Computed values

Calculations on In₃S₆Sc (R3̄) (-1% biaxial strain parallel to (101̄0)) with DFT (PBEsol) yield a volume of 21.4 Å³/atom.
Calculations on PdY₈ (P6̄2m) with DFT (PBEsol) yield a volume of 28.7 Å³/atom.
Calculations on CsMnBr3 (P63/mmc) (-2% biaxial strain in the (0001) plane) with AM05+U+SOC (remark: not the ground state) yield a net moment of 1.00 μB/atom.
With DFT (r2SCAN), we obtain for brookite O₂Ti a mean electron mass of 1.36 m_e. Experimentally, O2Ti (anatase, I41/amd) has an electron mass of 1 m_e (single crystal).
With DFT (r2SCAN), we obtain for GeIrPtSi (Pm) a density of 13.24 g/cm³, a mean distance to the nearest neighbour of 2.438 Å, a lattice constant a of 5.535 Å, a lattice constant b of 3.605 Å, a lattice constant c of 6.134 Å and a β of the conventional cell of 90.17 °.
With evGW0@r2SCAN, we obtain for FSe₂ (C2/m) a computed band gap of 0.83 eV.
With AM05, we obtain for AsNb (Cmcm) (remark: doubtful: it includes the strain energy of another functional's geometry) an energy of formation of -0.65 eV/atom.
Calculations on Co₈Fe₄GaIn₃ (Pm3̄m) with DFT (PBEsol) yield a density of states within about 0.4 eV of the Fermi level of 0.600 states/eV per atom, a spin polarisation near the Fermi level of -25.20 % and a largest spin moment on one atom of 2.891 μB.
With DFT (PBEsol), we obtain for Cu₄Ga₄La₃ (I4̄3m) a density of states within about 0.4 eV of the Fermi level of 0.497 states/eV per atom.
Calculations on B₄BiP₃ (I4̄2m) with DFT (r2SCAN) yield a volume of 13.4 Å³/atom.
Calculations on S₃Sn (P4/nmm) with DFT (r2SCAN) yield a volume of 22.0 Å³/atom.
With HSE06+D3, we obtain for Sb₂Te₃ (P3̄m1) (ε_[11̄00] = +3%, uniaxial) a volume of 33.4 Å³/atom. Experiment gives unstrained Sb2Te3 (R-3m) a volume of 31.97 Å³/atom (302 K, diffraction).